First-principles data

Task: estimate the rSCAN result for tellurium (space group Pm-3m) (under biaxial strain of -1% in the (001) plane).
Answer: theoretical E_g 0.00 eV
As measured, unstrained Te (P3221) has a band gap of 0.33 eV.

Task: estimate the GGA-PBEsol result for ordered Ta0.5Nb0.5P (space group Imm2) (under biaxial strain of -1% in the (010) plane).
Answer: d_max from P to its first coordination shell 2.515 Å and out-of-plane strain ε_⊥ for the (010) orientation 0.856 %